When trigonal Ga2AlP3 (space group P3m1) is calculated with PBE+D3, the me* is 0.40 m0. When B3P2Sb (space group I-4m2) is calculated with DFT-PBEsol, the min. optical phonon freq. at Γ (imag. as negative) is 162.5 cm-1, the direction-averaged lattice contribution to the thermal conductivity at 300 K is 162.7 W/m-K, the κL (⊥ c, 300 K) is 204.6 W/m-K and the direction-averaged lattice contribution to the thermal conductivity at 300 K with every element isotopically pure is 190.1 W/m-K. We ran DFT-PBEsol on trigonal GaBPSb (space group P3m1) (+4.5% biaxial strain in the (0001) plane) (remark: doubtful) and found that its out-of-plane strain normal to (0001) is -0.840 %. When tetragonal Al2PAs (space group P-4m2) is calculated with PET-OMAD-S (machine-learned potential), the cell volume per atom is 21.6 Å3/atom. When CsCl-type RuSi (space group Pm-3m) (-1.5% uniaxial strain along [110]) is calculated with DFT-PBEsol, the isotropically averaged Drude plasma energy is 5.409 eV, the orientationally averaged ρλ figure of merit is 18.63 10⁻¹⁶ Ω m², the elastic strain energy is 1.831 meV/atom and the uniaxial tensile stress (negative in compression) is -3.528 GPa. We ran LAK on trigonal AuPd2In (space group P-3m1) (on the lattice of AuAg2In) and found that its density of electronic states g(E) within roughly 0.2 eV on either side of the Fermi level is 0.441 states/eV per atom. We ran DFT-r2SCAN on B2 CoAl (space group Pm-3m) (remark: doubtful) and found that its average electron speed at the Fermi level is 2.932 10⁵ m/s. We ran DFT-PBEsol on B2 ruthenium aluminide and found that its cell volume per atom is 13.2 Å3/atom. As measured, it has a volume of 13.39 Å³/atom (diffraction). When VRuN (space group P4/nmm) is calculated with DFT-PBEsol, the cell volume per atom is 10.3 Å3/atom. When BaV2H2 (space group P-3m1) is calculated with DFT-PBEsol (remark: without LO-TO splitting), the highest phonon wavenumber at q = 0 (without LO–TO splitting) is 1648 cm-1. We ran PET-MAD-S 1.6 (machine-learned potential) on fluorite-type strontium chloride and found that its direction-averaged lattice contribution to the thermal conductivity at 300 K is 2.640 W/m-K and its direction-averaged lattice contribution to the thermal conductivity at 300 K with every element isotopically pure is 2.658 W/m-K. Measurements on it find a thermal conductivity of 2.3 W/(m K) (300 K). We ran DFT-PBEsol on AlB2N2P (space group P3m1) and found that its K0 is 202 GPa. When laurite (ruthenium disulfide) (on the lattice of CuS2) is calculated with vdW-DF-cx, the calculated smallest valence-to-conduction band gap at the same k-point is 0.738 eV. Measurements on unstrained RuS2 (Pa-3) find a smallest direct gap of 1.85 eV. We ran DFT-PBEsol on ScYGaN3 (space group P3m1) and found that its me* is 0.35 m0. We ran PET-OMat-S (machine-learned potential) on cubic cuprous oxide (space group Pn-3m) and found that its cell volume per atom is 13.1 Å3/atom. When it is measured, the volume is 12.97 Å³/atom (diffraction). We ran SCAN on PbSiO4 (space group I41md) (remark: doubtful: it includes the strain energy of another functional's geometry) and found that its energy relative to the composition-weighted average of PbO2 and SiO2 in their P42/mnm forms is 202.6 meV/atom. When VNbN2 (space group P-6m2) is calculated with DFT-r2SCAN, the bulk resistivity at room temperature is 22.2 μΩ-cm. When C (space group Fd-3m) (-0.8% biaxial strain in the (001) plane) is calculated with PBE0, the calculated VBM–CBM gap is 5.99 eV. In the lab, unstrained C (diamond, Fd-3m) shows a band gap of 5.33 eV (298 K). We ran DFT-r2SCAN on tetragonal CaPd2As2 (space group I4/mmm) (on the lattice of SrPd2As2) and found that its mean nearest-neighbour distance is 2.706 Å and its average distance from the Ca site to its 16 nearest neighbors is 3.372 Å. When zinc-blende aluminum arsenide (at 0.5 GPa) is calculated with DFT-PBEsol, the a is 5.668 Å, the ρ is 3.716 g/cm³, the mean nearest-neighbour distance is 2.454 Å, the smallest first-neighbour distance of arsenic is 2.454 Å, the longest As–neighbour distance in the first coordination sphere is 2.454 Å and the ΔV/V is -0.676 %. Experiment gives AlAs (F-43m) at ambient pressure a = 5.664 Å (300 K). Experiment gives AlAs (zincblende, F-43m) at ambient pressure a density of 3.76 g/cm³. When trigonal TiTaN (space group P3m1) (on the lattice of TiWN) is calculated with DFT-r2SCAN, the ρab (phonon-limited, 300 K) is 19.08 μΩ-cm, the phonon-limited electrical resistivity ρc at 300 K is 12.31 μΩ-cm, the electron-phonon coupling constant λ is 0.203 and the electron mean free path at 300 K is 14.39 nm. When cubic LiCd (space group Fd-3m) (on the lattice of LiAl) is calculated with DFT-r2SCAN, the density of electronic states g(E) within roughly 0.2 eV on either side of the Fermi level is 0.279 states/eV per atom, the average electron speed at the Fermi level is 11.68 10⁵ m/s, the isotropically averaged Drude plasma energy is 8.105 eV and the orientationally averaged ρλ figure of merit is 9.118 10⁻¹⁶ Ω m². We ran DFT-PBEsol on hexagonal Ta2AsP (space group P-6m2) (remark: doubtful) and found that its ρab (phonon-limited, 300 K) is 31.22 μΩ-cm, its phonon-limited electrical resistivity ρc at 300 K is 12.26 μΩ-cm, its electron-phonon coupling constant λ is 0.068 and its electron mean free path at 300 K is 28.12 nm. We ran optB86b-vdW on BeCdSSe (space group P3m1) (-0.75% biaxial strain in the (0001) plane) and found that its me* is 0.15 m0.